[DFT (LDA)] B1 RbCl (remark: without LO-TO splitting): ω_max(Γ) = 132 cm^-1 [experiment: RbCl (Fm-3m): highest zone-centre phonon = 118 cm⁻¹ (film, far-infrared transmission)]
[DFT (r2SCAN)] SnSb in I4mm: DOS near EF (about ±0.2 eV) = 0.302 states/eV per atom, average Fermi velocity = 13.16 10⁵ m/s, unscreened plasma energy averaged over polarisation directions = 6.856 eV, unscreened plasma energy in the basal plane = 8.209 eV, intraband plasma frequency ωp (E ∥ c) = 2.501 eV, ρ0λ averaged over transport directions = 14.56 10⁻¹⁶ Ω m²
[DFT (r2SCAN)] Al2AsSb in P-4m2, at 3 GPa: computed min. direct gap = 1.091 eV
[LAK] L10 CuPd in P4/mmm (remark: doubtful: it includes the strain energy of another functional's geometry): mixing energy relative to Pd and Cu in the Fm-3m structure = -150.0 meV/atom
[PET-OMAD-S (machine-learned potential)] Ga4PAs3 in P-43m (remark: without LO-TO splitting): ω_max(Γ) = 332 cm^-1
[EAM (force field)] Au, under an applied pressure of 4 GPa: average volume per atom = 16.6 Å³/atom [experiment: Au (Fm-3m) at ambient pressure: volume = 16.88 Å³/atom (293 K, diffraction)]
[DFT-PBEsol] zinc-blende ZnS in F-43m: mass density = 4.200 g cm⁻³, mean nearest-neighbour (NN) spacing = 2.321 Å, a-axis length = 5.361 Å, mean S-site bond distance (CN = 4) = 2.321 Å [experiment: density = 4.09 g/cm³ (β, 300 K), a = 5.4 Å (sphalerite 3C, cubic cell)]
[PET-OMAD-S (machine-learned potential)] zirconium platinum silicide ZrPtSi in Pnma (remark: without LO-TO splitting): ω_max(Γ) = 372 cm^-1
[MACE-MPA-0 (machine-learned potential)] Mo2CSi in Pmm2 (remark: doubtful: it relaxed to a cell whose proportions differ from the given one's by over 8%): average volume per atom = 13.2 Å³/atom
[DFT-PBEsol] L12 Ni3Ge in Pm-3m, under an applied pressure of 8 GPa (remark: without LO-TO splitting): ω_max(Γ) = 321 cm^-1
[DFT-PBE] magnesium lead selenide MgPbSe2 in R-3m: hole conductivity effective mass (directional harmonic mean) = 0.258 m_0
[PET-OMAD-S (machine-learned potential)] C14 Laves phase BaMg2: elastic stiffness constant C44 = 10.72 GPa, Poisson's ratio (Hill) = 0.285, longitudinal wave velocity of the polycrystalline aggregate = 3.290 km/s, polycrystalline shear wave velocity = 1.804 km/s, elastic-constant Debye temperature TD = 187.8 K
[DFT-PBE] NbV3 intermetallic in Fm-3m (remark: doubtful: it includes the strain energy of another functional's geometry): mixing energy relative to V and Nb in the Im-3m structure = 52.04 meV/atom
[DFT-PBEsol] scandium aluminum nitride ScAlN2 in P-4m2, (001) plane strained biaxially by +1%: elastic stiffness constant C33 = 205.7 GPa, elastic stiffness constant C44 = 74.94 GPa, energy relative to the unstrained structure = 1.239 meV/atom, mean in-plane stress (negative in compression) = 1.644 GPa, Poisson's ratio (Hill) = 0.340, longitudinal wave velocity of the polycrystalline aggregate = 8.525 km/s
[SevenNet-0 (machine-learned potential)] niobium zirconium nitride Nb3ZrN4 in P-6m2 (remark: without LO-TO splitting): ω_max(Γ) = 595 cm^-1
[DFT-PBE] Re3Ga intermetallic in Pm-3n: DOS near EF (about ±0.2 eV) = 0.787 states/eV per atom
[LDA (VWN)] hexagonal close-packed Y: DOS near EF (about ±0.2 eV) = 1.957 states/eV per atom
[DFT (LDA)] α-Ti, under an applied pressure of 5 GPa: computed band gap = 0.00 eV [experiment: Ti (P63/mmc) at ambient pressure: band gap = 0 eV (a metal, no gap)]
[DFT-PBEsol] gallium aluminum antimonide GaAlSb2 in P-4m2, (001) plane strained biaxially by +1.2% (remark: doubtful): me* = 0.11 m_0
[DFT-PBEsol] niobium vanadium carbide NbVC2 in P-6m2: DOS near EF (about ±0.2 eV) = 0.583 states/eV per atom, average Fermi velocity = 4.405 10⁵ m/s, unscreened plasma energy averaged over polarisation directions = 5.421 eV, unscreened plasma energy in the basal plane = 4.673 eV, intraband plasma frequency ωp (E ∥ c) = 6.669 eV, ρ0λ averaged over transport directions = 8.211 10⁻¹⁶ Ω m²
[DFT (r2SCAN)] zirconium tungsten carbide ZrWC2 in P-6m2 (remark: without LO-TO splitting): ω_max(Γ) = 740 cm^-1
[DFT-PBEsol] CaCl2-type CaBr2 in Pnnm: hole conductivity effective mass (directional harmonic mean) = 0.863 m_0, GH = 10.22 GPa, Young's modulus (Voigt–Reuss–Hill average) = 26.44 GPa, Poisson's ratio (Hill) = 0.294, longitudinal wave velocity of the polycrystalline aggregate = 3.178 km/s
[DFT-PBEsol] MAX-phase Ti2CGe: ρab (phonon-limited, 300 K) = 15.02 μΩ-cm, ρc (phonon-limited, 300 K) = 18.94 μΩ-cm, λep = 0.322, electron mean free path at 300 K = 8.755 nm [experiment: resistivity = 30 μΩ cm (211 MAX phase, 300 K)]
[DFT-PBEsol] barium silicide BaSi in Cmcm: elastic-constant Debye temperature TD = 217.7 K